Simulation summary

Crystal & Space group & System & Theory & Remark & Result & experimental value \\
\hline
In3GaP4 & P-4m2 & -1.6% biaxial strain in the (001) plane & GFN1-xTB (tight binding) & - & mean atomic volume 24.9 Å3/atom & - \\
titanium & P6/mmm & -0.8% biaxial strain in the (11-20) plane & LDA & - & lowest Γ-point phonon frequency excluding acoustic modes (imaginary reported as negative) 140.8 1/cm & - \\
SnGeSSe & - & free-standing 2D crystal & HSE06@PBE & - & calculated minimum direct band gap 1.553 eV & - \\
W$_2$Rh$_3$Co$_3$ & Amm2 & +3% uniaxial strain along [001] & PBEsol & - & d$_{max}$ from Co to its first coordination shell 2.817 angstrom; strain averaged over the two transverse directions -0.786 % & - \\
cubic BZO & Pm-3m & -2.4% uniaxial strain along [001] & MACE-MPA-0 (machine-learned potential) & - & energy relative to the unstrained structure 7.520 meV/atom; uniaxial tensile stress (negative in compression) -6.727 GPa & - \\
GeSb & Fm-3m & - & PET-OMat-S (machine-learned potential) & - & mean atomic volume 24.8 Å3/atom & - \\
In$_2$SeS & - & free-standing 2D crystal, -1% biaxial strain in its plane & SevenNet-0 (machine-learned potential) & without LO-TO splitting & highest Γ-point phonon frequency 274 1/cm & - \\
GeSi$_2$N$_4$ & Pm & +1.5% shear strain between [010] and [100] & PBE & - & hole effective mass (harmonic mean over directions) 1.176 m₀; energy relative to the unstrained structure 0.684 meV/atom; shearing stress 1.295 GPa & - \\
sodium octafluoroprotactinate(V) & I4/mmm & -1.2% uniaxial strain along [001] & r²SCAN & - & calculated minimum direct band gap 4.958 eV & - \\
GeBi$_2$Te$_4$ & R-3m & - & LDA & - & enthalpy of formation -0.19 eV atom⁻¹ & formation enthalpy -0.169 eV/atom \\
Li$_2$CrO$_2$ & P-3m1 & - & MACE-MPA-0 (machine-learned potential) & - & mean atomic volume 9.6 Å3/atom & - \\
Mg2STe & P3m1 & - & PET-MAD-S 1.6+D3(BJ) (machine-learned potential) & - & bulk elastic modulus 46 GPa & - \\
cuprous chloride & P4/nmm & - & optB88-vdW & doubtful: it relaxed to a cell whose proportions differ from the given one's by over 8% & mean atomic volume 19.1 Å3/atom & CuCl (P63mc): volume 21.25 Å³/atom (diffraction) \\
MnCoNi$_6$ & P4/mmm & - & MACE-MPA-0 (machine-learned potential) & - & bulk elastic modulus 194 GPa & - \\
Y2ScGaN4 & P2/m & - & PBEsol & - & calculated E$_g$ 0.42 eV & - \\
Lu$_3$Sc$_5$Se & P-62m & on the lattice of Lu3Sc5Te & revPBE & - & DOS near E$_F$ (about ±0.2 eV) 1.249 states/eV per atom & - \\
arsenic pentachloride & P2$_1$/c & - & optB88-vdW & - & enthalpy of formation -0.57 eV atom⁻¹ & - \\
TaW & Cmmm & - & RPBE & - & DOS near E$_F$ (about ±0.2 eV) 0.789 states/eV per atom; Fermi velocity averaged over the Fermi surface 6.067 10⁵ m/s & - \\
Hg6SSe5 & Cm & - & r²SCAN & - & mean atomic volume 29.1 Å3/atom & - \\
Bi$_2$Te$_2$Se & - & free-standing 2D crystal & PBE & - & calculated E$_g$ 1.01 eV & - \\
SrZn$_3$O$_4$ & R-3m & - & PBE & - & mean atomic volume 11.6 Å3/atom & - \\
Cd$_7$MgSe$_8$ & P3m1 & - & PBE & - & hole effective mass (harmonic mean over directions) 0.240 m₀ & - \\
As$_{2}$CdPt & No. 160 & in the MgPtAs$_{2}$ lattice & PBE & - & mean NN distance 2.453 angstrom; average Cd-site bond length (4 nearest neighbors) 2.638 angstrom & - \\
Sr$_2$TiSnO$_6$ & I4/m & at 4 GPa & HSE06 & - & calculated E$_g$ 4.68 eV & - \\